DFT results

Formula & Space group & System & Theory & Mean atomic volume [Å^3/atom] & observed \\
\hline
L21 InAg$_2$Sc & - & - & r2SCAN & 19.1 & volume 18.97 Å³/atom (diffraction) \\
CaMgSc4In6 & C2/m & - & r2SCAN+D3(BJ)-ATM & 22.9 & - \\
cubic Sc$_3$FeN & #221 & - & LDA & 15.4 & - \\
tetragonal RuCaSr$_2$Se$_6$ & #87 & - & HSE06 & 25.9 & - \\
orthorhombic CSi$_7$ & #38 & - & GFN1-xTB (tight binding) & 19.1 & - \\
trigonal CdMgSTe & #156 & -0.5% uniaxial strain along [0001] & PBEsol+D3(BJ) & 27.9 & - \\
β-CuPd & - & - & MEAM (force field) & 12.7 & volume 13.34 Å³/atom (diffraction) \\
rhombohedral Ag$_2$GeCdCl$_6$ & #146 & - & PBEsol & 23.4 & - \\
orthorhombic Zr$_3$Ta$_2$ & #69 & - & HSE06 & 20.9 & - \\
tetragonal CdLiPO$_4$ & #82 & - & optB88-vdW & 13.5 & CdLiPO4 (Pna21): volume 11.54 Å³/atom (diffraction) \\
AgBC4P2N2 & Cmm2 & - & r2SCAN+D3(BJ) & 22.1 & - \\
tetragonal Al$_3$Pd$_2$Ru & #123 & - & r2SCAN+rVV10 & 13.7 & - \\
tetragonal Ru$_2$CO & #141 & - & SG4 & 10.5 & - \\
trigonal Si$_2$CGe & #156 & - & GFN1-xTB (tight binding) & 16.6 & - \\
Bi2SbS & R-3m & - & vdW-DF2 & 32.5 & - \\
K2NiF4-type SnBa$_2$O$_4$ & - & +1% uniaxial strain along [001] & rigid-ion Morse (force field) & 16.5 & unstrained SnBa2O4 (I4/mmm): volume 16.17 Å³/atom (diffraction) \\
trigonal AlBP$_2$ & #156 & +0.5% uniaxial strain along [1-100] & PET-OMAD-S (machine-learned potential) & 15.8 & - \\
hexagonal Al$_2$Ni$_3$Ca & #191 & at 2 GPa & LAK & 15.1 & - \\
rhombohedral GaIn$_3$PAs$_3$ & #160 & - & PBEsol & 26.2 & - \\
BaHBrCl & Pm & - & LDA & 24.7 & - \\
trigonal NaRbPH & #156 & - & HSE06 & 25.1 & - \\
cubic GaInCa$_6$O$_2$ & #225 & - & vdW-DF-C09 & 21.8 & - \\
orthorhombic Ti$_2$HfC & #65 & - & PBEsol & 15.2 & - \\
trigonal Si$_5$C & #156 & - & optPBE-vdW & 17.2 & - \\
monoclinic Al$_3$GaAs$_3$Sb & #8 & -0.5% biaxial strain in the (100) plane & GFN1-xTB (tight binding) & 23.0 & - \\
orthorhombic HgAg$_2$GeSe$_2$Te$_2$ & #42 & +3% uniaxial strain along [100] & LDA & 28.1 & - \\
trigonal Al$_3$InSbAs$_3$ & #156 & +3% biaxial strain in the (10-10) plane & HSE06 & 26.9 & - \\
cubic Cu$_4$NbZn & #216 & - & r2SCAN-L & 13.2 & - \\
orthorhombic GaScN$_2$ & #38 & - & PBE0 & 10.4 & - \\
hexagonal Al$_2$V & #191 & - & SevenNet-l3i5 (machine-learned potential) & 14.7 & - \\
ScPdPtSn & F-43m & - & r2SCAN+SOC & 17.5 & - \\
tetragonal CuNb$_2$ & #129 & - & HSEsol & 15.7 & - \\